Simulation summary

With rev-vdW-DF2, we obtain for rhombohedral In2B3N3P2 [R3m, No. 160] an average volume per atom of 12 Å³ per atom. With PBE0, we obtain for rhombohedral AgBiS2 [R-3m, No. 166] a calculated VBM–CBM gap of 1.8 eV. In the lab, AgBiS2 (alloy, Fm-3m) shows a band gap of 0.79 eV (photothermal deflection spectroscopy). Calculations on cubic TiCu2Al [Pm-3m, No. 221] with SevenNet-l3i5 (machine-learned potential) yield an incompressibility of 119 GPa. Calculations on monoclinic C3IN [P2_1/m, No. 11] with vdW-DF-C09 (remark: doubtful: it relaxed to a cell whose proportions differ from the given one's by over 8%) yield a direction-averaged hole mass mh (harmonic mean) of 1.668 mₑ.